According to HISS, K2CaCdBiSb (I2_12_12_1) has a transverse wave speed cT in a polycrystalline solid of 1.731 km/s and a Debye temperature from elastic constants of 173.5 K. At the DFT-r2SCAN level, SrAg5 (F-43m) (at 1 GPa) shows a volume per atom of 20.6 Å3/atom. In experiments on SrAg5 (P6/mmm) at ambient pressure, the volume is 21.47 Å³/atom (diffraction).